{"formula": "CuPN2", "sg": "I-42d", "xc": "r2SCAN", "unit-cell parameter a [Å]": 4.461, "lattice parameter c [Å]": 7.692, "mass density [g/cc]": 5.318, "average nearest-neighbour interatomic distance [Å]": 1.760, "expt.": "a = 4.503, c = 7.616 Å (powder X-ray diffraction)"}
{"formula": "GdNbO4", "sg": "P2/c", "xc": "CHGNet 0.3.0 (machine-learned potential)", "V/N [Å³ per atom]": 13.0}
{"formula": "A15 Ti3Ir", "sg": "Pm-3n", "xc": "PBEsol+DMFT", "largest local d moment surviving at long times in the paramagnet [μB]": 0.202, "maximum equal-time d-shell moment [μB]": 1.634, "ratio of the quasiparticle effective mass to the band mass": 1.197}
{"formula": "Au1 Ga1 Ti1", "sg": "F4̄3m", "case": "in the HfAuGa lattice", "xc": "WC", "calculated energy gap [eV]": 0.54}
{"formula": "Al1 F6 Rh1", "sg": "R3̄", "xc": "PET-MAD-S 1.6+D3(BJ) (machine-learned potential)", "E_f [eV atom⁻¹]": -2.81}
{"formula": "Bi1 In2 S2 Sb1", "sg": "Cm", "case": "-1% axial strain in the [010] direction", "xc": "r²SCAN+rVV10", "calculated lowest direct band-gap energy E_dir [eV]": 1.173}
{"formula": "Nb1 Ta2 W2", "sg": "I4mm", "xc": "MACE-MPA-0 (machine-learned potential)", "bulk elastic modulus [GPa]": 257}
{"formula": "Ag2 Br4 Pb1", "sg": "C2/m", "case": "ε_biax = -0.75% in the (010) plane", "xc": "PBEsol", "remark": "doubtful", "unit-cell parameter a [Å]": 13.32, "average nearest-neighbour interatomic distance [Å]": 2.656, "shortest Pb nearest-neighbour distance [Å]": 3.013, "ε_zz (z normal to the (010) plane) [%]": 0.751}
{"formula": "RaGaO6I", "sg": "P312", "xc": "PBEsol", "remark": "without LO-TO splitting", "maximum zone-center phonon frequency (no LO-TO splitting) [cm^-1]": 681}
{"formula": "Ge1 Pt1 Te1", "sg": "Pmn2₁", "xc": "WC", "V/N [Å³ per atom]": 21.3}
{"formula": "Cs1 Cu1 K4 O2 Se1", "sg": "P4/mmm", "case": "+1.5% axial strain in the [001] direction", "xc": "r2SCAN", "static dielectric constant κ": 8.4}
{"formula": "Ag2 Ga2 Ge1 O6", "sg": "C2/m", "case": "under 9 GPa pressure", "xc": "r2SCAN", "minimum optical phonon frequency ω_min at the Γ point (imaginary modes negative) [cm^-1]": 41.58}
{"formula": "B2 Ca1 Ru3", "sg": "P6/mmm", "xc": "RPA@r²SCAN", "E_f [eV atom⁻¹]": -0.21}
{"formula": "Ag1 Al2 Zn1", "sg": "P4/mmm", "xc": "v2-sregTM", "remark": "doubtful", "average band velocity magnitude at E_F [10⁵ m/s]": 10.59}
{"formula": "As4 Ba1 Mg4 Sr1", "sg": "C2/m", "xc": "HSE12", "calculated energy gap [eV]": 2.02}
{"formula": "Cu2 La1 Mg1", "sg": "R3̄m", "xc": "r2SCAN", "phonon-limited basal-plane resistivity at 300 K [μΩ cm]": 20.63, "phonon-limited electrical resistivity ρ_c at 300 K [μΩ cm]": 62.03, "λ_ep": 0.528, "electron mean free path (EMFP) at 300 K [nm]": 4.906}